Compound & Symmetry & Theory & Shear modulus [GPa] & Elastic modulus [GPa] & measured \\
\hline
TiO & Pm-3m & r²SCAN+U & 102 & 261 & - \\
AgFeF5 & C2/c & r²SCAN+U & 21 & 52 & - \\
tetragonal pentamolybdenum trisilicide & I4/mcm & r2SCAN & 132 & 337 & shear modulus = 126 GPa (single crystal, average of single-crystal elastic constants), Young's modulus = 323 GPa \\
orthorhombic V-Pd-Cu compound V2Pd5Cu & Cmmm & r2SCAN & 78 & 204 & - \\
orthorhombic Sn2(PO4)Cl (tin(II) chloride phosphate) & Cmcm & r²SCAN+rVV10 & 18 & 47 & - \\
tetragonal Co-Rh compound Co2Rh & I4/mmm & r2SCAN & 87 & 229 & - \\
BeMn3O4 & I-42m & r²SCAN+U & 46 & 124 & - \\
MgGa2As2 & R-3m & r²SCAN+rVV10 & 40 & 100 & - \\
tetragonal Ta-Nb-Mo-Au compound TaNbMoAu & P4/nmm & r2SCAN & 61.3 & 168 & - \\
tetragonal Mn-Zn-Ga compound Mn4Zn5Ga & P4/m & r2SCAN & 53 & 133 & - \\
ZnInSbTe & R3m & r²SCAN+rVV10 & 22 & 58 & - \\
Mo2OBr2 & C2/m & r²SCAN+U+rVV10 & 24 & 57 & - \\